Simulation summary

When tetragonal LaCoGeN (space group P4/nmm, tetragonal) is calculated with DFT (r2SCAN), the ΔEf is -0.52 eV atom⁻¹. When Cu2CdSiSe4 (space group Pmn21) is calculated with r2SCAN+rVV10, the ΔEf is -0.46 eV atom⁻¹. We ran DFT (r2SCAN) on Li3Cu4Si2 (space group P-3m1) and found that its ΔEf is -0.21 eV atom⁻¹. We ran DFT (r2SCAN) on cubic Er3Cu3Sb4 (space group I-43d, cubic) and found that its ΔEf is -0.80 eV atom⁻¹. We ran DFT (r2SCAN) on Y24Al7IrO48 (space group P1) and found that its ΔEf is -3.63 eV atom⁻¹. When orthorhombic Co3FeO8 (space group Immm, orthorhombic) is calculated with DFT (r2SCAN), the ΔEf is -1.18 eV atom⁻¹. When HfZn4 (space group I4/m) is calculated with DFT (r2SCAN), the ΔEf is -0.04 eV atom⁻¹. When tetragonal Ti2CoRh (space group P4/mmm, tetragonal) is calculated with DFT (r2SCAN), the ΔEf is -0.62 eV atom⁻¹. We ran DFT (r2SCAN) on alpha-lithium nitridoborate and found that its ΔEf is -0.96 eV atom⁻¹. Experimentally, Li3BN2 (P42/mnm) has a formation enthalpy of -534.5 kJ/mol (high-temperature oxide melt drop solution calorimetry). We ran DFT (r2SCAN) on orthorhombic Y2MgIr2 (space group Immm, orthorhombic) and found that its ΔEf is -0.81 eV atom⁻¹. When Ni2GaO2(BO3) ludwigite is calculated with r2SCAN+U, the ΔEf is -1.92 eV atom⁻¹. When Sr4CaAu2O8 (space group I4/mmm) is calculated with DFT (r2SCAN), the ΔEf is -2.18 eV atom⁻¹. When orthorhombic Sc3As2S (space group Immm, orthorhombic) is calculated with DFT (PBEsol), the ΔEf is -1.64 eV atom⁻¹. When YRhGe2 (space group Immm) is calculated with DFT (r2SCAN), the ΔEf is -0.90 eV atom⁻¹. When orthorhombic CuGaSeS (space group I212121, orthorhombic) is calculated with r2SCAN+rVV10, the ΔEf is -0.63 eV atom⁻¹. We ran DFT (r2SCAN) on TaIr3Al2 (space group P-3m1) and found that its ΔEf is -0.76 eV atom⁻¹.